We ran PET-MAD-S 1.6 (machine-learned potential) on orthorhombic C1 Ge1 Si4 (space group Imm2) and found that its mean atomic volume is 16.7 Å³ per atom. When rhombohedral Al1 In1 O3 (space group R3) is calculated with RPBE+D3, the mean atomic volume is 11.1 Å³ per atom. When orthorhombic Ni1 Pt1 Si2 (space group Pmc21) is calculated with DFT-PBE, the mean atomic volume is 13.8 Å³ per atom. When trigonal calcium nitride hydride (space group P-3m1) is calculated with DFT-PBEsol, the mean atomic volume is 15.9 Å³ per atom. Measurements on Ca2NH (Fd-3m) find a volume of 16.28 Å³/atom (293 K, diffraction). We ran PET-OMat-S+D3(BJ) (machine-learned potential) on 1T-tin disulfide and found that its mean atomic volume is 22.6 Å³ per atom. When LaY3O6 (space group P3m1) is calculated with SevenNet-0 (machine-learned potential), the mean atomic volume is 14.6 Å³ per atom. When rhombohedral Ga1 In1 O6 Sc2 (space group R3) is calculated with DFT (r2SCAN), the mean atomic volume is 11.4 Å³ per atom. We ran PBE+D3(BJ) on monoclinic Bi1 S1 Sb1 Te2 (space group Cm) and found that its mean atomic volume is 30.2 Å³ per atom. When FeBC (space group P63mc) is calculated with PET-OMat-S (machine-learned potential), the mean atomic volume is 7.8 Å³ per atom. We ran PET-MAD-S 1.6+D3(BJ) (machine-learned potential) on Bi3SbTe6 (space group Cm) and found that its mean atomic volume is 34.5 Å³ per atom. When orthorhombic Co2 Ni1 Ru1 Si8 (space group Cmmm) is calculated with DFT-PBEsol, the mean atomic volume is 13.2 Å³ per atom. When orthorhombic Li1 Nb2 O5 (space group Pmmn) is calculated with DFT-PBEsol, the mean atomic volume is 12.1 Å³ per atom. When cubic hafnium silicate (space group F-43m) is calculated with DFT-PBE, the mean atomic volume is 23.4 Å³ per atom. Experiment gives HfSiO4 (I41/amd) a volume of 10.73 Å³/atom (diffraction). When monoclinic rhodium ditelluride (space group C2/m) is calculated with PBE+D3(BJ), the mean atomic volume is 23.3 Å³ per atom. Experiment gives RhTe2 (Pa-3) a volume of 22.27 Å³/atom (diffraction). When In2AlSb3 (space group I-4m2) is calculated with DFT (r2SCAN), the mean atomic volume is 33.2 Å³ per atom. When Nb4CoSi (space group P4/mcc) is calculated with MACE-MPA-0 (machine-learned potential), the mean atomic volume is 16.2 Å³ per atom. When CoNiSi2 (space group P21) is calculated with SevenNet-0 (machine-learned potential), the mean atomic volume is 11.2 Å³ per atom. When trigonal Al2 Eu1 Si2 (space group P-3m1) is calculated with PET-OMat-S (machine-learned potential), the mean atomic volume is 21.5 Å³ per atom. As measured, it has a volume of 21.98 Å³/atom (293 K, diffraction). When monoclinic La1 Lu1 O6 Y2 (space group Cm) is calculated with DFT-PBEsol, the mean atomic volume is 13.8 Å³ per atom. We ran DFT (LDA) on trigonal C1 Ge2 Si3 (space group P3m1) and found that its mean atomic volume is 17.0 Å³ per atom. We ran DFT-PBEsol on trigonal lithium niobate and found that its mean atomic volume is 10.5 Å³ per atom. When LiNbO3 (R3c) is measured, the volume is 10.62 Å³/atom (293 K, diffraction). When tetragonal S2 Se2 Te1 Zn5 (space group I-4m2) is calculated with PET-OMat-S (machine-learned potential), the mean atomic volume is 23.3 Å³ per atom. When monoclinic As1 In4 P2 Sb1 (space group Cm) is calculated with PET-OMat-S (machine-learned potential), the mean atomic volume is 29.6 Å³ per atom. We ran DFT-PBE on trigonal Cd8 S4 Se3 Te1 (space group P3m1) and found that its mean atomic volume is 28.7 Å³ per atom. When triclinic Ag4 Cl5 Li1 (space group P-1) is calculated with MACE-MPA-0 (machine-learned potential), the mean atomic volume is 21.4 Å³ per atom. When orthorhombic S4 Sn1 Zr1 (space group Imma) is calculated with DFT-PBEsol, the mean atomic volume is 23.1 Å³ per atom. We ran MACE-MPA-0 (machine-learned potential) on VNiSi (space group F-43m) and found that its mean atomic volume is 13.7 Å³ per atom. When rhombohedral Co2 Nb1 Sb2 Sc1 (space group R3m) is calculated with DFT (LDA), the mean atomic volume is 17.1 Å³ per atom. When Ni6AsP2 (space group P-6) is calculated with PW91, the mean atomic volume is 11.7 Å³ per atom. We ran rigid-ion Morse (force field) on tetragonal Mg3 O5 Zn2 (space group I4/mmm) and found that its mean atomic volume is 9.3 Å³ per atom. When In3GaSe3S (space group Cm) is calculated with PBE+D3(BJ), the mean atomic volume is 27.1 Å³ per atom. We ran DFT-PBEsol on GaAl4As5 (space group Cm) and found that its mean atomic volume is 23.0 Å³ per atom.